Na5CuO2(OH)2 (Pnma): calculated and measured properties

Volume
- calculated, r2SCAN: 13.02 Å³/atom
- measured: 13.54 Å³/atom (diffraction)